intermetallic Co2Pt2PdNi (space group P4mm)
functional: EAM (force field)
shear modulus (Hill average): 61.90 GPa
Young's modulus (Hill average): 168.8 GPa
elastic constant C11: 307.0 GPa
elastic constant C12: 138.7 GPa
elastic constant C13: 185.1 GPa
elastic constant C33: 234.2 GPa

ordered Mg0.5Zn0.5CuO2 (space group C2)
functional: r2SCAN-L
density of states within about 0.4 eV of the Fermi level: 0.246 states/eV per atom
spin polarisation near the Fermi level: -2.20 %
largest spin moment on one atom: 0.610 μB

Sn2Ge2Si3 (space group R3m), -1.6% biaxial strain in the (0001) plane
functional: BEEF-vdW
volume: 25 Å³/atom

Ba3SrTaNbO9 (space group P3m1), ε_biax = +2% in the (0001) plane
functional: hybrid DFT (HSE06)
theoretical band gap: 4.5 eV

TiC (titanium carbide) (space group P63/mmc), at 8 gigapascals
functional: PET-OMAD-S (machine-learned potential)
volume: 10 Å³/atom
measured: TiC (Fm-3m) at ambient pressure: volume = 10.13 Å³/atom (diffraction)

InSnSb (indium tin antimonide) (space group R3m)
functional: DFT-PBEsol
formation energy: 0.0 eV/atom

CrIn12 (space group Im-3)
functional: DFT (r2SCAN)
remark: not the ground state
volume: 25 Å³/atom

B3N2P (space group Fmm2), at 1 gigapascals
functional: r2SCAN+D3(BJ)
longest distance from P to its first shell of neighbours: 1.853 Å
change in volume: -3.168 %

CoIrGe2 (space group P21)
functional: DFT (r2SCAN)
volume: 14 Å³/atom

2H-YCuO2 (space group P63/mmc), ε_biax = -4.5% in the (0001) plane
functional: MN15-L
mean electron effective mass: 0.66 m_e

Pt3PdSe8 (platinum palladium selenide) (space group R-3m)
functional: r2SCAN+D3(BJ)
formation energy: -0.4 eV/atom

intermetallic ReNiSn (space group F-43m)
functional: DFT-PBEsol
elastic Debye temperature: 272.8 K

ordered TiSe1.25S0.75 (space group Pm)
functional: r2SCAN+rVV10
formation energy: -1.4 eV/atom

Pb3SnSeTe2S (space group Pmm2), ε_biax = -0.8% in the (001) plane
functional: hybrid DFT (HSE06)
remark: doubtful: the cell may not be fully relaxed
volume: 30 Å³/atom

intermetallic Mn2Pd3Ni (space group C2/m)
functional: AM05
net magnetic moment: 1.5 μB/atom

intermetallic Ti2NiAl3 (space group R-3m)
functional: WC
density of states within about 0.2 eV of the Fermi level: 1.072 states/eV per atom